Computed values

PBEsol predicts that aluminum nitride (-2.4% uniaxial strain along [11-20], other dimensions held) has a hole conductivity effective mass (directional harmonic mean) of 0.734 m0, a total energy per atom referenced to zero strain of 7.582 meV atom⁻¹ and a uniaxial stress (+ tensile, − compressive) of -9.687 GPa. PW91 gives VW7N8 (space group P3m1, No. 156) a density of states within about 0.4 eV of the Fermi energy of 0.423 states/eV per atom. Experiment gives ZrN (Fm-3m) at ambient pressure a volume of 11.99 Å³/atom (diffraction). PBE predicts that ZrN (space group Fm-3m) (at 9 GPa) has a cell volume per atom of 12 Å³/atom. PBE predicts that Cu2AgZn (space group Fm-3m, No. 225) has a density of states within about 0.2 eV of the Fermi energy of 0.298 states/eV per atom, an average Fermi velocity of 12.18 10⁵ m/s, a C11 of 109.5 GPa, a C12 of 113.7 GPa and a C44 of 56.48 GPa. Measurements on unstrained SrNbO3 (Pnma) find a volume of 13.07 Å³/atom (diffraction). PBEsol predicts that cubic perovskite SrNbO3 (+1% uniaxial strain along [001]) has a cell volume per atom of 13 Å³/atom. r2SCAN gives Cs2Sn2Cl3Br3 (space group Pmmm, No. 47) (remark: doubtful: it includes the strain energy of another functional's geometry) a relative energy E_rel (reference: P-4m2 ordering) of -3.162 meV atom⁻¹. AM05 gives Ti3VSi2Ge2 (space group Pmmm, No. 47) (at 12 GPa) a calculated energy band gap of 0.0 eV. PBE+D3(BJ) gives In3GaSe2S2 (space group P3m1, No. 156) (-1.5% biaxial strain in the (0001) plane) a unit-cell parameter a of 3.816 Å, a c-axis length of 16.44 Å, a calculated density of 5.096 g/cm^3, an avg. NN distance rNN of 2.540 Å, a shortest bond length from Ga to its first coordination sphere of 2.422 Å and a d_max from Ga to its first coordination shell of 2.615 Å. LDA gives Ti2MnFe (space group P4/mmm, No. 123) a density of states within about 0.2 eV of the Fermi energy of 0.702 states/eV per atom, an average Fermi velocity of 3.554 10⁵ m/s, a spin polarization near the Fermi level of -28.92 % and a largest on-site spin moment of 0.571 Bohr magnetons. LDA gives tetragonal SiS2 (space group I-42d) (-0.75% biaxial strain in the (001) plane) a static dielectric constant of 8. Tersoff (force field) gives SiGe (space group P-6m2, No. 187) (+2.4% biaxial strain in the (10-10) plane) a total energy per atom referenced to zero strain of 13.41 meV atom⁻¹ and a half-trace of the in-plane stress tensor (compression negative) of 4.068 GPa. HSE06 predicts that a 2D sheet of Mo2Te3S has a calculated energy band gap of 1.6 eV.